Simulation summary

We ran PBEsol on glaserite-type K3NaSe2O8 in P-3m1 (remark: without LO-TO splitting) and found that its highest-frequency Γ mode without LO–TO splitting is 904 cm^-1.
Measurements on Cu3N (cubic anti-ReO3, Pm-3m) find a highest zone-centre phonon of 629.1 cm⁻¹ (film, FTIR reflectivity and transmissivity). When Cu3N in Pm-3m, cubic (-2.4% [001] uniaxial strain) is calculated with PBEsol (remark: without LO-TO splitting), the highest-frequency Γ mode without LO–TO splitting is 779 cm^-1.
When ZnSnO3 in Cm, monoclinic is calculated with SevenNet-l3i5 (machine-learned potential) (remark: without LO-TO splitting), the highest-frequency Γ mode without LO–TO splitting is 644 cm^-1.
We ran MACE-MPA-0 (machine-learned potential) on BaCaSn2O6 in P4/mmm, tetragonal (remark: without LO-TO splitting) and found that its highest-frequency Γ mode without LO–TO splitting is 730 cm^-1.
When Pb4Bi2O9 in P-3m1, trigonal is calculated with MACE-MPA-0 (machine-learned potential) (remark: without LO-TO splitting), the highest-frequency Γ mode without LO–TO splitting is 584 cm^-1.
We ran PBE on LiScO2 in P-6m2, hexagonal (remark: without LO-TO splitting) and found that its highest-frequency Γ mode without LO–TO splitting is 515 cm^-1.
We ran PET-OMat-S (machine-learned potential) on Ti2SiGe in P2/m, monoclinic (-2.4% [100] uniaxial strain) (remark: without LO-TO splitting) and found that its highest-frequency Γ mode without LO–TO splitting is 354 cm^-1.
When NaNbS2 in P63/mmc, hexagonal ((10-10) biaxial strain, ε = -3.6%) is calculated with PET-MAD-S 1.6 (machine-learned potential) (remark: without LO-TO splitting), the highest-frequency Γ mode without LO–TO splitting is 428 cm^-1.
We ran SevenNet-0+D3(BJ) (machine-learned potential) on InGa3Se4 in P3m1, trigonal (remark: without LO-TO splitting) and found that its highest-frequency Γ mode without LO–TO splitting is 275 cm^-1.
Measurements on NbAs (non-centrosymmetric body-centred tetragonal (NbAs type), I41md) find a highest zone-centre phonon of 268.2 cm⁻¹ (single crystal, 300 K, polarized micro-Raman). When NbAs in P-6m2, hexagonal is calculated with PET-MAD-S 1.6 (machine-learned potential) (remark: without LO-TO splitting), the highest-frequency Γ mode without LO–TO splitting is 275 cm^-1.
When unstrained MgF2 (P42/mnm) is measured, the highest zone-centre phonon is 515 cm⁻¹ (polarized Raman scattering at room temperature). When fluorite MgF2 (-3% axial strain along [110] at fixed cross-section) is calculated with PET-OMAD-S (machine-learned potential) (remark: without LO-TO splitting), the highest-frequency Γ mode without LO–TO splitting is 422 cm^-1.
When Mn2AlBi in Pmn21, orthorhombic is calculated with PET-OMat-S (machine-learned potential) (remark: without LO-TO splitting), the highest-frequency Γ mode without LO–TO splitting is 303 cm^-1.
When InGe2NbO6 in P4/mmm is calculated with SevenNet-0 (machine-learned potential) (remark: without LO-TO splitting), the highest-frequency Γ mode without LO–TO splitting is 779 cm^-1.
We ran PBE on LiSbO2 in R-3m, rhombohedral (remark: without LO-TO splitting) and found that its highest-frequency Γ mode without LO–TO splitting is 408 cm^-1.
When hcp Ag in P63/mmc is calculated with r²SCAN (remark: without LO-TO splitting), the highest-frequency Γ mode without LO–TO splitting is 167 cm^-1.
When LiAlH4 (alpha, monoclinic, P21/c) is measured, the highest zone-centre phonon is 1829 cm⁻¹ (powder, 300 K, Raman spectroscopy). When LiAlH4 in P-43m is calculated with PBEsol (remark: without LO-TO splitting), the highest-frequency Γ mode without LO–TO splitting is 1892 cm^-1.